First-principles data

Ga4ScAlAs6 (space group Cm), neutral As vacancy (site 4 of 6), 36-atom cell / DFT-PBEsol (remark: doubtful) / net spin magnetisation per cell: 0.246 Bohr magnetons / largest local magnetic moment (spin contribution): 0.022 Bohr magnetons
TaNiAl2 (space group I-4m2), (100)-oriented surface, d_slab = 7.5 Å / DFT-PBE (remark: doubtful: it includes the strain energy of another functional's geometry) / surface energy σ: 1.85 J/m^2
Mg3SSe2 (space group P3m1) / rSCAN (remark: doubtful: it includes the strain energy of another functional's geometry) / ΔEf: -1.53 eV atom⁻¹
WSSe (space group R3m), sheet, 3 layers / PBE+D3(BJ) / cleavage energy Ecl: 0.66 J/m^2
PtS2 (space group P-3m1), sheet, 3 layers / hybrid DFT (HSE06) / calculated band-gap energy: 1.07 eV [experiment: PtS2 (1T layered, P-3m1): band gap 1.03 eV (few layers, film, 3.8 nm, 77 K, STS)]
Mo2N (space group P63/mmc), (10-10)-oriented surface, d_slab = 9.9 Å / PET-OMat-S (machine-learned potential) / surface energy σ: 2.43 J/m^2
Cd3SSe2 (space group Cm), neutral Cd-site vacancy (V_Cd) (site 4 of 6), 36-atom simulation cell / DFT (r2SCAN) (remark: doubtful: the moment doesn't fit the electron count, so bands are partly filled on this k-mesh) / net spin magnetisation per cell: 1.241 Bohr magnetons / largest local magnetic moment (spin contribution): 0.201 Bohr magnetons
Li2PdAl (space group F-43m), (110)-oriented surface, d_slab = 6.5 Å / DFT-PBEsol (remark: doubtful: it includes the strain energy of another functional's geometry) / surface energy σ: 1.08 J/m^2
CdTi2SnO6 (space group R3), vanadium at the Sn position, substitution level 1/4 / DFT-PBEsol / unit-cell parameter a: 5.253 Å / lattice parameter c: 15.03 Å / doped-site bond distance d_avg, averaged over the 6 nearest neighbours: 2.114 Å / lattice volume change on a per-atom basis: -2.999 %
WMoSeTe3 (space group P3m1), As substituting for Se, 1 in 4 / rev-vdW-DF2 / unit-cell parameter a: 3.488 Å / lattice parameter c: 13.60 Å / doped-site bond distance d_avg, averaged over the 3 nearest neighbours: 2.552 Å / lattice volume change on a per-atom basis: -0.879 %
TaMoS3Se (space group P3m1), Sc at the Ta position (Sc_Ta), substitution level 1/4 / r²SCAN+D3(BJ) / average DOS within approximately ±0.4 eV of the Fermi level: 0.211 states/eV per atom
Al2NP (space group P-4m2), (100)-oriented surface, d_slab = 16.0 Å / DFT (r2SCAN) / calculated direct band gap: 1.568 eV
willemite-II Si3N4, Ga at the Si position (Ga_Si), substitution level 1/12 / DFT-PBE (remark: doubtful) / net spin magnetisation per cell: 1 Bohr magnetons
TiNi2Al3 (space group P-3m1), (10-10)-oriented surface, d_slab = 7.2 Å / r²SCAN+rVV10 / work function: 4.32 eV
BiSbSe2Te (space group R3m) / r²SCAN+D3(BJ) / V/N: 29.7 Å³ per atom
ordered HfSe0.5Te1.5 (space group P3m1), neutral Te-site vacancy (V_Te) (site 3 of 3), 24-atom simulation cell / SCAN / average DOS within approximately ±0.4 eV of the Fermi level: 0.237 states/eV per atom
hexagonal VSi2, (0001)-oriented surface, d_slab = 8.5 Å / DFT-PBEsol / average DOS within approximately ±0.2 eV of the Fermi level: 0.645 states/eV per atom / spin polarization around the Fermi energy: -7.13 % / largest local magnetic moment (spin contribution): 1.047 Bohr magnetons
chalcopyrite AgGaSe2, (110)-oriented surface, d_slab = 4.2 Å / HSE06@PBE / calculated direct band gap: 3.353 eV [experiment: bulk AgGaSe2 (I-42d): band gap 1.7 eV (optical absorption edge)]
α-LiAlO2 (space group R-3m), (11-20) surface, 11.2 Å film / DFT (r2SCAN) / E_vac − E_CBM: 1.79 eV
Zr2N (space group P42/mnm) / DFT (r2SCAN) / V/N: 16.1 Å³ per atom
Na2AgIn3S6 (space group C2/m), (010)-oriented surface, d_slab = 17.0 Å / DFT (r2SCAN) / calculated band-gap energy: 1.63 eV
ordered Hf0.5Zr0.5Si (space group P21/m), (100)-oriented surface, d_slab = 10.6 Å / revPBE / work function: 3.52 eV
SnMgO2 (space group P21/m), (010)-oriented surface, d_slab = 5.3 Å / DFT-PBEsol / mean nearest-neighbour distance: 2.013 Å / z_max − z_min of the slab's atomic positions: 3.646 Å / minimum distance between any two atoms: 1.968 Å
GeSe, sheet / DFT-PBE / unit-cell parameter a: 3.974 Å / unit-cell parameter b: 4.261 Å / mean nearest-neighbour distance: 2.530 Å / distance between the outermost atomic planes: 2.600 Å / mean separation ⟨d⟩ between selenium and its 3 closest neighbors: 2.621 Å